Simulation summary

Ir2Si (space group Fm-3m)
functional: MACE-MPA-0 (machine-learned potential)
remark: without LO-TO splitting
top zone-centre optical mode: 321 cm⁻¹

Sr2SiCN4 (space group C2/m)
functional: GGA-PBEsol
remark: without LO-TO splitting
top zone-centre optical mode: 2010 cm⁻¹

Au4In (space group I4/m)
functional: GGA-PBEsol
remark: without LO-TO splitting
top zone-centre optical mode: 133 cm⁻¹

Ba2Ru4As3P (space group Amm2)
functional: GGA-PBEsol
remark: without LO-TO splitting
top zone-centre optical mode: 380 cm⁻¹

Fe3Pt12Cu (space group P4/mmm)
functional: SevenNet-0 (machine-learned potential)
remark: not the ground state; without LO-TO splitting
top zone-centre optical mode: 176 cm⁻¹

Cu2SiS4 (space group I-42m)
functional: MACE-MPA-0 (machine-learned potential)
remark: doubtful: it relaxed to a cell whose proportions differ from the given one's by over 8%; without LO-TO splitting
top zone-centre optical mode: 449 cm⁻¹

Mg2Ga2Te2Se3 (space group P-3m1)
functional: SevenNet-l3i5+D3(BJ) (machine-learned potential)
remark: without LO-TO splitting
top zone-centre optical mode: 265 cm⁻¹

YAuO2 (space group P63/mmc), +1% biaxial strain in (0001), no Poisson relaxation
functional: GGA-PBEsol
remark: without LO-TO splitting
top zone-centre optical mode: 671 cm⁻¹

Nb2Ag (space group I4/mmm)
functional: MACE-MPA-0 (machine-learned potential)
remark: without LO-TO splitting
top zone-centre optical mode: 158 cm⁻¹

TiAu2Ga (space group P4/mmm)
functional: r²SCAN
remark: without LO-TO splitting
top zone-centre optical mode: 222 cm⁻¹

MgPb4S2Se3 (space group R3m)
functional: PET-OMat-S (machine-learned potential)
remark: without LO-TO splitting
top zone-centre optical mode: 305 cm⁻¹

Ca3Al3Si2NbO14 (space group P321)
functional: MACE-MPA-0 (machine-learned potential)
remark: without LO-TO splitting
top zone-centre optical mode: 946 cm⁻¹

BaLaS2F (space group P4/nmm)
functional: PET-MAD-S 1.6+D3(BJ) (machine-learned potential)
remark: without LO-TO splitting
top zone-centre optical mode: 374 cm⁻¹

Cs2MgSi (space group Cmcm)
functional: GGA-PBEsol
remark: without LO-TO splitting
top zone-centre optical mode: 372 cm⁻¹

Ga2BN3 (space group Imm2), external pressure of 2.5 GPa
functional: GGA-PBEsol
remark: without LO-TO splitting
top zone-centre optical mode: 927 cm⁻¹

LaLuO3 (space group P3m1), +0.75% [11-20] uniaxial strain
functional: GGA-PBEsol
remark: without LO-TO splitting
top zone-centre optical mode: 517 cm⁻¹

Ba4Zn6TlInSn8 (space group I-42m)
functional: PET-OMat-S (machine-learned potential)
remark: without LO-TO splitting
top zone-centre optical mode: 169 cm⁻¹

EuAgGa3 (space group I4mm)
functional: PET-OMat-S (machine-learned potential)
remark: not the ground state; without LO-TO splitting
top zone-centre optical mode: 194 cm⁻¹

FeNiAl2 (space group P4/mmm)
functional: r²SCAN
remark: doubtful: differences from other cells or methods may come from unequal k-meshes, smearings or other settings; without LO-TO splitting
top zone-centre optical mode: 405 cm⁻¹

C4H3BrN2 (space group P21/c)
functional: HSE06+D3(BJ)
remark: without LO-TO splitting
top zone-centre optical mode: 3198 cm⁻¹

In2O3 (space group Pbca)
functional: r²SCAN
remark: without LO-TO splitting
top zone-centre optical mode: 617 cm⁻¹
experimental value: In2O3 (cubic bixbyite, Ia-3): highest zone-centre phonon = 628 cm⁻¹ (powder, 300 K, Raman scattering)

PbMn2Cl6 (space group P-31m)
functional: PET-OMat-S (machine-learned potential)
remark: without LO-TO splitting
top zone-centre optical mode: 240 cm⁻¹

La2NiAuGe4 (space group Amm2)
functional: SevenNet-0 (machine-learned potential)
remark: without LO-TO splitting
top zone-centre optical mode: 243 cm⁻¹

Ta2Nb2SiC2 (space group R3m)
functional: PET-OMat-S (machine-learned potential)
remark: without LO-TO splitting
top zone-centre optical mode: 660 cm⁻¹